Computed values

Q: What does r2SCAN meta-GGA give for the (100) surface of Zn2SiO4-III (Pnma)?
A: The γ_surf is 0.96 J m-2.

Task: estimate the r2SCAN meta-GGA result for the (120) face of YAlO3 (No. 62).
Answer: γ_surf 1.82 J m-2

Task: estimate the r2SCAN meta-GGA result for the (001) face of HfNb4Mo (No. 51).
Answer: γ_surf 2.23 J m-2

Task: estimate the r2SCAN meta-GGA result for the (100) face of AgTaSi2O7 (No. 100).
Answer: γ_surf 1.09 J m-2

Task: estimate the r2SCAN meta-GGA result for Ni5Te4 (No. 25).
Answer: density 7.77 g/cm^3, E_hull (compound itself excluded from the hull) 0 meV atom⁻¹, cohesive energy per atom 3.77 eV atom⁻¹ and D(EF) 0.56 per eV per atom

Task: estimate the r2SCAN meta-GGA result for Sc5TiB8O2 (No. 10).
Answer: cell volume per atom 10.0 Å³ per atom

Task: estimate the r2SCAN+rVV10 result for BaSn3S4 (Pm).
Answer: density 4.89 g/cm^3, E_hull (compound itself excluded from the hull) 43 meV atom⁻¹ and cohesive energy per atom 4.11 eV atom⁻¹

Task: estimate the r2SCAN meta-GGA result for ScHfPt6 (No. 225).
Answer: density 18.23 g/cm^3, E_hull (compound itself excluded from the hull) -5 meV atom⁻¹, cohesive energy per atom 6.71 eV atom⁻¹ and D(EF) 0.41 per eV per atom

Q: What does r2SCAN meta-GGA give for Ba3ScN3 (No. 12)?
A: The density is 5.50 g/cm^3, the E_hull (compound itself excluded from the hull) is 114 meV atom⁻¹ and the cohesive energy per atom is 4.45 eV atom⁻¹.

Q: What does r2SCAN+rVV10 give for LiAuGa2Te4 (No. 115)?
A: The net magnetic moment μ is 0.00 μB/atom.

Q: What does r2SCAN+U give for AlWO4 (No. 31)?
A: The net magnetic moment μ is 0.00 μB/atom.

Task: estimate the HSE06 hybrid DFT result for Al2O3 (No. 58).
Answer: calculated energy band gap 6.10 eV
In the lab, Al2O3 (alpha (corundum), R-3c) shows an optical gap of 8.7 eV (optical absorption).

Q: What does Boltzmann equation in PET-OMat, on a structure that the potential relaxed and DFT didn't give for Cu3WO6 (Pa-3) (temperature: 300)?
A: The phonon ⟨Γ/ω⟩ at 300 K (MLIP, BTE) is 5.58 %, the relative weight of the Wigner coherence term in κ_lat at 300 K (BTE with an ML interatomic potential) is 25.05 %, the four-phonon scattering fraction for heat-carrying phonons at 300 K (BTE, MLIP) is 10.1 % and the MLIP-BTE mean free path Λ50 at 50% thermal conductivity accumulation at 300 K is 56.8 nm.

Q: What does HSE06 hybrid DFT give for chalcopyrite ZnGeAs2 (temperature: 300)?
A: The lattice thermal conductivity along the c axis at 300 K (BTE, HSE06) is 19.93 W m⁻¹ K⁻¹.
As measured, it has a thermal conductivity of 0.11 W/(cm K), or 11 W/(m K) (300 K).

Q: What does r2SCAN+rVV10 give for CuHgCdAlTe4 (I-4)?
A: The bulk elastic modulus is 50 GPa.

Q: What does an index that was given by hand give for AuCu3-type YIn3 (gap: HSE06, wavelength: 365, period: 100, width: 30, height: 150) (remark: with an index that was given by hand)?
A: The polarization extinction ratio (PER) of the wire grid at 365 nm is 41.7 dB, the optical transmission through the wire-grid polarizer (WGP) at 365 nm is 62 %, the Re(ñ) of the film at 365 nm is 3.47 and the extinction coefficient k of the film at 365 nm is 2.45.

Task: estimate the r2SCAN meta-GGA result for Be5Al6O14 (P21).
Answer: cell volume per atom 8.1 Å³ per atom

Task: estimate the r2SCAN meta-GGA result for PtSn2O6 (No. 136) (temperature: 300).
Answer: r2SCAN BTE lattice thermal conductivity along c at 300 K 46.34 W m⁻¹ K⁻¹

Task: estimate the r2SCAN+U result for V2WO8 (No. 59).
Answer: density 4.82 g/cm^3 and E_hull (compound itself excluded from the hull) 25 meV atom⁻¹

Task: estimate the r2SCAN meta-GGA result for Ni6Fe3S8 (No. 160) (remark: the magnetic order is undecided).
Answer: net magnetic moment μ 0.06 μB/atom

Q: What does r2SCAN meta-GGA give for Ge31Si (No. 156)?
A: The formation energy per atom is 0.00 eV atom⁻¹.

Task: estimate the r2SCAN meta-GGA result for Sc7As3Se6 (No. 123).
Answer: net magnetic moment μ 0.00 μB/atom

Task: estimate the r2SCAN meta-GGA result for the (010) face of MoPt2 (No. 71).
Answer: vacuum work function 5.47 eV

Q: What does r2SCAN meta-GGA give for the (120) face of TlGeTe2 (No. 14)?
A: The γ_surf is 0.15 J m-2.

Task: estimate the rev-vdW-DF2 result for In2Sn2Sb3 (R-3m).
Answer: density 6.76 g/cm^3, E_hull (compound itself excluded from the hull) 25 meV atom⁻¹ and D(EF) 0.47 per eV per atom

Q: What does r2SCAN meta-GGA give for Ni3InGa2 (P6/mmm)?
A: The ρph(300 K) along the most conductive axis is 3.78 μΩ-cm, the resistivity anisotropy ρ_max/ρ_min is 7.32, the phonon-limited resistivity at 77 K from the Ziman formula (r2SCAN) is 1.42 μΩ-cm, the temperature coefficient of the phonon-limited resistivity at 300 K in r2SCAN is 0.361 % per K, the Drude relaxation time at 300 K (r2SCAN) is 18.1 fs and the r2SCAN plasma frequency is 5.51 eV.

Task: estimate the r2SCAN meta-GGA result for the (100) face of ReTcB4 (No. 59).
Answer: vacuum work function 4.74 eV

Q: What does r2SCAN meta-GGA give for the (001) face of BeTe (No. 136)?
A: The γ_surf is 0.35 J m-2.

Q: What does HSE06 hybrid DFT give for Pt2SeS (P-4m2)?
A: The calculated energy band gap is 1.43 eV.

Q: What does r2SCAN+U give for the (301) face of CsCuO (No. 62)?
A: The γ_surf is 0.32 J m-2.

Q: What does HSE06 hybrid DFT give for InSe (No. 61)?
A: The calculated minimum direct band gap is 2.00 eV.
Experimentally, InSe (rhombohedral, R3m) has a smallest direct gap of 1.35 eV.

Task: estimate the r2SCAN meta-GGA result for 3R-AgAlO2.
Answer: density 6.29 g/cm^3, E_hull (compound itself excluded from the hull) -59 meV atom⁻¹ and cohesive energy per atom 5.22 eV atom⁻¹